{"formula": "ordered Al0.875Ga0.125", "sg": "Fm-3m", "xc": "PET-OMat-S (machine-learned potential)", "mixing energy relative to Al and Ga in the Fm-3m structure [meV per atom]": 10.17}
{"formula": "AlH3", "sg": "Pnnm", "case": "(010) surface, 11.0 Å film", "xc": "r²SCAN", "calculated energy band gap [eV]": 3.4, "experiment": "bulk AlH3 (R-3c): optical gap 3.72 eV (powder, UV-vis diffuse reflectance absorption edge)"}
{"formula": "CuIn4", "sg": "Ccce", "case": "(110) surface, 5.5 Å film", "xc": "PET-OMAD-S (machine-learned potential)", "E_surf [J/m^2]": 0.5}
{"formula": "PbCdSSe", "sg": "R3m", "xc": "PET-OMAD-S (machine-learned potential)", "remark": "without LO-TO splitting", "ω_max(Γ) [cm-1]": 207}